Compound & Symmetry & System & Functional & Remark & Result & measured \\
\hline
C15 LaNi2 & Fd-3m & - & PBE & - & electronic DOS in a window of about ±0.2 eV centered on the Fermi energy 0.601 states/eV per atom & - \\
B2 AlIr & - & at 2.5 GPa & r²SCAN & - & electronic DOS in a window of about ±0.2 eV centered on the Fermi energy 0.226 states/eV per atom; average v$_F$ 5.136 10⁵ m/s; temperature of fusion (T$_{fus}$) 2787 K & AlIr (Pm-3m) at ambient pressure: melting point 2393 K (phase-diagram study by thermal analysis) \\
Co$_2$MnNi$_4$Pd & Pmm2 & - & AM05 & - & electronic DOS in a window of about ±0.2 eV centered on the Fermi energy 1.568 states/eV per atom; spin polarization P close to the Fermi level -19.02 %; max. atomic spin moment m$_s$ 2.509 μ_B & - \\
NiTa$_6$Zn & Pm-3 & - & PBE & - & electronic DOS in a window of about ±0.2 eV centered on the Fermi energy 1.407 states/eV per atom & - \\
westerveldite (iron arsenide) & - & +2.4% biaxial strain in the (010) plane, other dimensions held & PBE & doubtful & electronic DOS in a window of about ±0.2 eV centered on the Fermi energy 0.255 states/eV per atom; strain-induced change in total energy 14.92 meV per atom & - \\
NbSSe & - & 2D sheet & PBEsol & - & electronic DOS in a window of about ±0.2 eV centered on the Fermi energy 0.773 states/eV per atom & - \\
Al$_3$Rh & P-6m2 & - & LAK & - & electronic DOS in a window of about ±0.2 eV centered on the Fermi energy 0.455 states/eV per atom & - \\
KMo2AgC2 & P-6m2 & - & PBE & - & electronic DOS in a window of about ±0.2 eV centered on the Fermi energy 0.633 states/eV per atom & - \\
Fe$_2$Nb$_3$V$_3$ & R3m & on the lattice of Nb3V3Ru2 & PBE & - & electronic DOS in a window of about ±0.2 eV centered on the Fermi energy 0.894 states/eV per atom & - \\
InMg$_6$Sn & P4/mmm & - & PBE & - & electronic DOS in a window of about ±0.2 eV centered on the Fermi energy 0.417 states/eV per atom & - \\
AuCoLaTa & Amm2 & on the lattice of LaHfCoAu & PBEsol & - & electronic DOS in a window of about ±0.2 eV centered on the Fermi energy 1.049 states/eV per atom; average v$_F$ 2.699 10⁵ m/s & - \\
CuO$_2$Pb & P4mm & at 3 GPa & PBE+U & doubtful & electronic DOS in a window of about ±0.2 eV centered on the Fermi energy 0.357 states/eV per atom & - \\
GaIn$_2$S$_2$Se$_2$ & P3m1 & - & LDA & - & electronic DOS in a window of about ±0.2 eV centered on the Fermi energy 0.428 states/eV per atom & - \\
C$_2$MoV & P4/mmm & on the lattice of VNbC2 & r²SCAN & - & electronic DOS in a window of about ±0.2 eV centered on the Fermi energy 0.599 states/eV per atom; average v$_F$ 5.201 10⁵ m/s & - \\
As$_2$CrRu & Pmc2$_1$ & - & PBE & - & electronic DOS in a window of about ±0.2 eV centered on the Fermi energy 0.677 states/eV per atom; spin polarization P close to the Fermi level -2.78 %; max. atomic spin moment m$_s$ 2.046 μ_B & - \\
AgIn$_4$ & P-6m2 & - & PBEsol & doubtful & electronic DOS in a window of about ±0.2 eV centered on the Fermi energy 0.341 states/eV per atom & - \\
AuInO2 & P3m1 & - & PBE+D3(BJ) & - & electronic DOS in a window of about ±0.2 eV centered on the Fermi energy 0.521 states/eV per atom; average v$_F$ 1.113 10⁵ m/s & - \\
AgLi & P4/mmm & - & LDA & - & electronic DOS in a window of about ±0.2 eV centered on the Fermi energy 0.300 states/eV per atom; average v$_F$ 9.278 10⁵ m/s; Voigt–Reuss–Hill shear modulus 14.19 GPa; modulus of elasticity (Hill average) 39.41 GPa; C$_{11}$ 59.90 GPa; C$_{12}$ 58.14 GPa & - \\
Pb3GeSn2 & Imm2 & +3% biaxial strain in the (010) plane & PBE & - & electronic DOS in a window of about ±0.2 eV centered on the Fermi energy 0.233 states/eV per atom; strain-induced change in total energy 12.80 meV per atom; average in-plane normal stress (+ tensile, − compressive) 1.670 GPa & - \\
TaMoN & P4/nmm & - & SCAN & - & electronic DOS in a window of about ±0.2 eV centered on the Fermi energy 0.256 states/eV per atom & - \\
CoGe$_4$NiPd$_2$ & Pm & +2% biaxial strain in the (001) plane, other dimensions held & AM05 & - & electronic DOS in a window of about ±0.2 eV centered on the Fermi energy 0.351 states/eV per atom & - \\
InPGe & P63/mmc & - & PBEsol & doubtful & electronic DOS in a window of about ±0.2 eV centered on the Fermi energy 0.429 states/eV per atom & - \\
C15 CaAl2 & Fd-3m & - & TPSS & - & electronic DOS in a window of about ±0.2 eV centered on the Fermi energy 0.465 states/eV per atom & - \\
Ge$_2$Si$_2$V$_3$W & Pm & +3% shear strain between [010] and [100] & rSCAN & - & electronic DOS in a window of about ±0.2 eV centered on the Fermi energy 0.580 states/eV per atom & - \\